DFT results

| compound | space group | system | functional | remark | result | experiment |
|---|---|---|---|---|---|---|
| indium niobate | Pnc2 | +1.2% biaxial strain in the (001) plane | r²SCAN | without LO-TO splitting | ω_max(Γ) 826 cm-1 | unstrained InNbO4 (P2/c): highest zone-centre phonon 817 cm⁻¹ (powder, Raman spectroscopy) |
| Mg2CdNd | Fm-3m | - | PBEsol+SOC | - | calculated bandgap 0.00 eV | - |
| SrLaIr₄ | F-43m | - | r²SCAN | - | softest optical mode frequency at q = 0 (negative if unstable) 56.26 cm-1 | - |
| cubic Laves phase HfV₂ | - | - | HSE | - | softest optical mode frequency at q = 0 (negative if unstable) -221.2 cm-1 | - |
| CaMgK₂I₆ | Pm | on the lattice of CaMgTl2I6 | HISS | - | calculated smallest direct gap 4.373 eV | - |
| BeTe | F-43m | +2.25% shear strain between [110] and [001] | revPBE0 | - | calculated bandgap 3.34 eV | unstrained BeTe (zinc blende, F-43m): band gap 2.8 eV (300 K, indirect, optical reflection) |
| Ba2MgSe2I2 | I4/mmm | on the lattice of Ba2MgS2I2 | DD-RSH-CAM+SOC | - | calculated bandgap 2.95 eV | - |
| CaLuS2 | R-3m | - | rev-vdW-DF2 | - | electronic DOS in a window of about ±0.2 eV centered on the Fermi energy 0.313 states/eV per atom; mean Fermi speed 7.075 10⁵ m/s | - |